monoclinic Ga₃NiZr₂ [Cm] / DFT-r2SCAN / modulus of rigidity 76 GPa / Young's modulus (Y) 191 GPa
orthorhombic GaSrNaF₆ [P2₁2₁2₁] / DFT-r2SCAN / mass per unit volume 3.86 g/cm³ / decomposition energy (negative if stable) -3 meV per atom / cohesion energy 4.64 eV per atom
orthorhombic Mg₂NaF₅ [Cmcm], temperature: 300 / DFT-r2SCAN / maximum directional lattice thermal conductivity at 300 K from the Boltzmann transport equation with r2SCAN 3.18 W/m-K / average lattice thermal conductivity κL at 300 K without isotope scattering (Boltzmann transport equation, r2SCAN) 2.89 W/m-K / τ_4ph⁻¹/τ_tot⁻¹ for heat-carrying modes (r2SCAN-BTE, T = 300 K) 21.7 % / phonon mean free path at 50% cumulative lattice thermal conductivity at 300 K (BTE, r2SCAN) 6.2 nm / κph,a (300 K, r2SCAN BTE) 3.18 W/m-K / lattice thermal conductivity along the b axis at 300 K (BTE, r2SCAN) 2.70 W/m-K
hexagonal RuMg₂Ge [P6₃/mmc] / r2SCAN+rVV10 / mass per unit volume 5.34 g/cm³ / decomposition energy (negative if stable) 46 meV per atom / cohesion energy 3.84 eV per atom / N(EF) 0.53 per eV per atom
ZrNbSi [Pnma] / DFT-r2SCAN / electron–phonon coupling constant times mean square phonon energy (r2SCAN, including any spin–orbit correction) 222 meV² / Allen–Dynes logarithmic average frequency 22.6 meV
tetragonal AlTh₄Ge [I422] / r2SCAN+rVV10 / B0 75 GPa
tetragonal Ga₅CoNd [P4/mmm] / isotropic Eliashberg theory in r2SCAN / superconducting critical temperature Tc from the isotropic Eliashberg equations 0.0 K
tetragonal W₇Ta [P4/mmm] / r2SCAN+rVV10 / modulus of rigidity 152 GPa / Young's modulus (Y) 392 GPa
tetragonal SrTe₂ [I4/mcm] / AMSET without the carriers' screening of phonons (r2SCAN's bands fitted to HSE06's, with spin-orbit coupling) / AMSET electrical conductivity at 600 K for a hole concentration of 10¹⁹ cm⁻³ 44 S/cm
Na2HgO2 [I4/mmm] / r2SCAN+rVV10 / magnetic moment per atom 0.00 Bohr magnetons per atom
monoclinic Pb₃Ca₂O₈ [C2/m] / DFT-r2SCAN / E_form -1.71 eV per atom
tetragonal AlSmSrO₄ [I4mm] / DFT-r2SCAN (remark: 4f moments left out) / magnetic moment per atom 0.00 Bohr magnetons per atom
orthorhombic SnIr₂Si [Pmmn] / DFT-r2SCAN / atomic volume 16.8 A^3/atom
cubic Zr₃HfC₄ [Pm3̄m] / DFT-r2SCAN / mass per unit volume 8.03 g/cm³ / decomposition energy (negative if stable) 4 meV per atom / cohesion energy 7.76 eV per atom / N(EF) 0.12 per eV per atom
(110) tetragonal BiGa₂Sb surface [I4̄2d] / DFT-PBEsol / E_surf 0.48 J m⁻²
monoclinic IrGaSr₂O₆ [C2/m] / DFT-r2SCAN (remark: the magnetic order is undecided) / magnetic moment per atom 0.00 Bohr magnetons per atom
PtSnSe [P213] / DFT-HSE06 / calculated smallest direct gap 1.10 eV
orthorhombic Zr₅SrO₁₁ [Cmcm] / DFT-r2SCAN / magnetic moment per atom 0.00 Bohr magnetons per atom
Sc3PdCu8 [R-3m] / DFT-r2SCAN / modulus of rigidity 44 GPa / Young's modulus (Y) 119 GPa
LiMn2Al8 [P21/c], gap: HSE06, wavelength: 248, period: 100, width: 30, height: 150 / r2SCAN, with independent particles / refractive index n of the film at 248 nm 1.16 / film extinction coefficient at 248 nm 3.06
monoclinic Be₂Ge₂As₃P [C2] / DFT-r2SCAN / atomic volume 19.2 A^3/atom
trigonal hafnium diselenide [P3̄m1] / AMSET without the carriers' screening of phonons (r2SCAN's bands fitted to HSE06's, with spin-orbit coupling) / POP share of the total hole scattering rate at 600 K (pure crystal) 95 % / ratio of the maximum p-type power factor along the best axis to the worst-axis power factor at the same carrier concentration (AMSET, 600 K) 1.6 / peak thermoelectric power factor (PF) for holes along the most favorable axis calculated with AMSET at 600 K 10.1 μW/(cm K²) / AMSET electrical conductivity at 600 K for a hole concentration of 10¹⁹ cm⁻³ 29 S/cm / hole mobility at p = 10¹⁹ cm⁻³ and 600 K (AMSET) 18 cm²/(V s)
triclinic BaSc₂Se₄O₁₂ [P1̄] / r2SCANh (remark: without LO-TO splitting) / ω_max(Γ) 906 1/cm
rhombohedral Sc₇BCl₁₂ [R3] / r2SCAN with the gap of HSE06, with independent particles / film extinction coefficient at 248 nm 0.51 / refractive index n of the film at 248 nm 2.02
orthorhombic CoYC₂ [Amm2] / r2SCAN, from the optical spectrum / free-carrier plasma energy 2.20 eV
tetragonal In₅AgTe₈ [P4̄2m] / Boltzmann equation in r2SCAN+rVV10 / Wigner coherence term as a fraction of the total lattice thermal conductivity at 300 K (r2SCAN, Boltzmann transport) 4.57 % / lattice thermal conductivity anisotropy ratio κ_max/κ_min at 300 K (BTE, r2SCAN) 2.07 / minimum principal component of κph(300 K) from the BTE at the r²SCAN level 1.06 W/m-K / mean phonon Γ/ω at 300 K (r2SCAN BTE) 1.67 % / mean κ_lat at T = 300 K obtained by solving the phonon Boltzmann equation with r2SCAN force constants 1.82 W/m-K [observed: thermal conductivity 1.08 W/(m K) (polycrystal, 295 K, laser flash)]
orthorhombic In₂PbO₅ [Pnma], temperature: 300 / DFT-r2SCAN / maximum directional lattice thermal conductivity at 300 K from the Boltzmann transport equation with r2SCAN 2.71 W/m-K / average lattice thermal conductivity κL at 300 K without isotope scattering (Boltzmann transport equation, r2SCAN) 1.93 W/m-K / τ_4ph⁻¹/τ_tot⁻¹ for heat-carrying modes (r2SCAN-BTE, T = 300 K) 10.0 % / phonon mean free path at 50% cumulative lattice thermal conductivity at 300 K (BTE, r2SCAN) 17.8 nm / κph,a (300 K, r2SCAN BTE) 1.89 W/m-K / lattice thermal conductivity along the b axis at 300 K (BTE, r2SCAN) 2.71 W/m-K
Ga2Se5 [C2/m] / r2SCAN+rVV10 / mass per unit volume 5.10 g/cm³ / decomposition energy (negative if stable) 33 meV per atom / cohesion energy 3.26 eV per atom
monoclinic Ti₅ZrN₄ [C2/m] / DFT-r2SCAN / E_form -1.59 eV per atom
B3 beryllium selenide / DFT-r2SCAN / average sound velocity vm 4.02 km s⁻¹ / longitudinal sound velocity along the fastest direction 6.40 km s⁻¹ / minimum acoustic velocity v_min over all propagation directions 3.12 km s⁻¹ / longitudinal acoustic impedance of the polycrystalline aggregate 25.7 MRayl / minimum lattice thermal conductivity at 300 K (Cahill model) 0.97 W/m-K
Ba3ThTe7 [Imm2] / r2SCAN+rVV10 / E_form -1.56 eV per atom
triclinic SnAg₄Se₅ [P1], without spin polarization / optB86b-vdW / mass per unit volume 6.47 g/cm³